Computed values

Ba9Ge4O in I4/m, +1.5% strain along [001], no Poisson relaxation by optPBE-vdW (remark: doubtful: the gap is so narrow that the bands may be crossed or inverted) => calculated direct gap Eg,dir 0.226 eV
L12 Fe3Pt in Pm-3m, +3% uniaxial strain along [110] by optB88-vdW (remark: doubtful: the cells may differ in a second way, such as a distortion that only some of them made, so their differences needn't come from the stated change) => electronic density of states near the Fermi level (within about 0.2 eV) 1.054 states/eV per atom
C10H16N4O4 in P21/c, at a pressure of 3 GPa by rev-vdW-DF2 => volume 8 Å^3/atom [measured: C10H16N4O4 (P21/c) at ambient pressure: volume = 9.65 Å³/atom (diffraction)]
cobalt monoboride (CoB) in Pnma, +1.5% biaxial strain parallel to (100) by TPSS => reflectivity at 589 nm 60.53 %, index of refraction at 589 nm 2.853, imaginary part of the refractive index at 589 nm 3.750, index of refraction at 193 nm 2.075, imaginary part of the refractive index at 193 nm 1.977